Calculated properties

We ran MACE-MPA-0+D3(BJ) (machine-learned potential) on SrC2-II (-2% uniaxial strain along [001]) and found that its volume per atom is 18.7 Å³/atom. Experiment gives unstrained SrC2 (C2/c) a volume of 19.25 Å³/atom (diffraction).
When AuNi3Sn4 in Pmma is calculated with r2SCAN+rVV10, the N(E) within ~0.4 eV of EF is 0.462 states/eV per atom.
We ran GGA-PBEsol on TiNb3Ru8Al4 in R-3m (-1.2% biaxial strain in the (0001) plane) and found that its out-of-plane strain normal to (0001) is 1.065 %.
When PbCdSSe in P-6m2 (at 6 GPa) is calculated with PET-OMAD-S+D3(BJ) (machine-learned potential), the volume per atom is 25.8 Å³/atom.
We ran PET-OMat-S (machine-learned potential) on Nb3Co in Pm-3n and found that its longitudinal wave speed cL in a polycrystal is 5.865 km/s, its polycrystalline transverse sound velocity is 3.118 km/s and its Debye temperature from elastic wave velocities is 407.5 K.
We ran GGA-PBEsol on YAg2B2C in I4/mmm and found that its formation energy per atom is -0.11 eV/atom.
When ordered Mg0.75Zn0.25O in P4/mmm is calculated with PBE0, the calculated minimum vertical band gap is 6.043 eV.
When Ta2NbCN2 in Pm (on the lattice of Ta2VCN2) is calculated with r²SCAN, the N(E) within ~0.2 eV of EF is 0.208 states/eV per atom.
We ran PBE+D3(BJ) on ordered In0.125Ga0.625Al0.25Se in P3m1 and found that its volume per atom is 25.0 Å³/atom.
When Hf2ZrNbO8 in Pmm2 (+1% biaxial strain in the (001) plane) is calculated with PET-OMAD-S (machine-learned potential), the volume per atom is 10.9 Å³/atom.
We ran revPBE on TlBi in P4/mmm and found that its N(E) within ~0.4 eV of EF is 0.500 states/eV per atom.
We ran r2SCAN+rVV10 on ordered InOCl0.5Br0.5 in Pmm2 (+1.5% shear strain between [100] and [001]) and found that its calculated bandgap is 2.60 eV.
We ran GGA-PBEsol on TiSiO4 in Cmmm and found that its unit-cell edge length a is 6.225 Å, its unit-cell parameter b is 6.283 Å, its c-axis lattice parameter is 2.780 Å, its theoretical density is 4.274 g/cc and its average nearest-neighbor distance ⟨dNN⟩ is 1.822 Å.
When Au9HgSn2 in C2 (+2% biaxial strain in the (001) plane) is calculated with GGA-PBE (remark: doubtful), the E_strain is 3.644 meV atom⁻¹.
We ran r²SCAN on GaAlSb2 in P-4m2 (-3% biaxial strain in the (001) plane) and found that its volume per atom is 28.3 Å³/atom.
We ran GGA-PBEsol on KLaSn2O6 in P4/mmm (+0.8% biaxial strain in the (100) plane) and found that its c-axis lattice parameter is 8.241 Å, its theoretical density is 6.268 g/cc, its average nearest-neighbor distance ⟨dNN⟩ is 2.194 Å, its distance from lanthanum to the closest atom in its first coordination shell is 2.686 Å, its first-shell La bond distance (max.) is 2.867 Å and its out-of-plane strain normal to (100) is -0.452 %.
We ran GGA-PBEsol on Ca2WTeO8 in I-4 (-3% biaxial strain in the (100) plane) and found that its electron effective mass is 0.97 m_e.
When a freestanding sheet of GeSb2SeTe3 (+0.5% uniaxial strain along a shortest lattice vector) is calculated with GGA-PBE (remark: doubtful: the gap is so narrow that the bands may be inverted), the electron effective mass is 0.10 m_e.
When NiCuAl in Cm is calculated with EAM (force field) (remark: doubtful: it relaxed to a cell whose proportions differ from the given one's by over 8%), the volume per atom is 13.2 Å³/atom.
When Ni3Cu in Pmmm is calculated with GGA-PBE, the formation energy per atom is 0.03 eV/atom.
When TeSnO4 in Cmmm is calculated with PBE0, the calculated bandgap is 2.14 eV.
We ran GGA-PBE on B2 LaZn and found that its N(E) within ~0.2 eV of EF is 1.066 states/eV per atom and its mean Fermi speed is 4.025 10⁵ m/s.
We ran PBE+D3(BJ) on PbSiCl6 in C2 (-2.4% uniaxial strain along [100]) and found that its volume per atom is 27.8 Å³/atom.
We ran rSCAN on a freestanding sheet of ordered Sn0.5Ge0.5Se0.5Te0.5 (+0.8% uniaxial strain along a shortest lattice vector) (remark: doubtful) and found that its ionization energy is 4.01 eV.
We ran AM05 on ordered CoGe0.25Si0.75 in P21 (remark: doubtful: it includes the strain energy of another functional's geometry) and found that its formation energy per atom is -0.61 eV/atom.
When FeNiBP in Pm (at 6 GPa) is calculated with DFT-LDA, the volume per atom is 9.1 Å³/atom.
When YScGa2O6 in P-3m1 is calculated with SevenNet-0 (machine-learned potential), the volume per atom is 12.1 Å³/atom.
We ran GGA-PBE on Gd3AlC in Pm-3m (-0.5% biaxial strain in the (001) plane) and found that its volume per atom is 23.9 Å³/atom.
We ran GGA-PBEsol on PbZnTe2 in I4/mcm and found that its volume per atom is 26.8 Å³/atom.
When PtPd3Si4 in Pm (+3.6% biaxial strain in the (010) plane) is calculated with GGA-PBE, the calculated bandgap is 0.00 eV.
When Ga4I7 in R-3m is calculated with GGA-PBEsol, the electron effective mass is 0.29 m_e.
When C54 TiSi2 in Fddd (+1.2% uniaxial strain along [100]) is calculated with DFT-LDA, the calculated bandgap is 0.00 eV. When unstrained TiSi2 (Fddd) is measured, the band gap is 0 eV (a metal, no gap).